Computed values

S [Pm-3m, no. 221] by AM05 → V/N 16.4 A^3/atom; vs experiment: S (Fddd): volume = 25.32 Å³/atom (diffraction)
TaHf2LaO8 [I-4, no. 82], lattice fixed to that of LuHf2TaO8 by DFT (r2SCAN) → CBM effective mass 1.91 m0
SnSi2CGe2 [I-4m2, no. 119], +1.6% isotropic strain within the (001) plane by DFT (r2SCAN) → average in-plane stress (σ_xx + σ_yy)/2 (tensile > 0) 2.336 GPa
HfZrCa2O6 [Fm-3m, no. 225] by DFT-PBEsol → CBM effective mass 0.51 m0
CrNaSe2 [R-3m, no. 166] by DFT-PBE → max. atomic spin moment m_s 2.828 μ_B; vs experiment: ordered moment = 2.3 μB (for Cr, neutron diffraction)
AlGaInP3 [P3m1, no. 156], +2.25% isotropic strain within the (11-20) plane by PBE+D3(BJ) → theoretical energy gap 0.93 eV
Ni8CoFe2Mn [C2/m, no. 12], uniaxially strained by -1% along [100] by RPBE → mean density of states in a window of roughly ±0.4 eV centred on E_F 0.822 states/eV per atom, degree of spin polarisation around E_F -43.11 %, max. atomic spin moment m_s 3.140 μ_B
Ge4Si [Imma], -0.75% biaxial strain in the (010) plane by GFN1-xTB (tight binding) → V/N 23.6 A^3/atom
Ti3YBa2O8 [P4/mmm, no. 123] by PET-OMAD-S (machine-learned potential) → V/N 12.6 A^3/atom
VZrHfN3 [P3m1, no. 156] by DFT (LDA) (remark: doubtful) → mean density of states in a window of roughly ±0.2 eV centred on E_F 0.513 states/eV per atom
MnP-type PtGe by DFT-PBEsol → mean density of states in a window of roughly ±0.4 eV centred on E_F 0.269 states/eV per atom
Ag2CdGeSe4 [I-42m] by SevenNet-l3i5+D3(BJ) (machine-learned potential) → E_f -0.24 eV atom⁻¹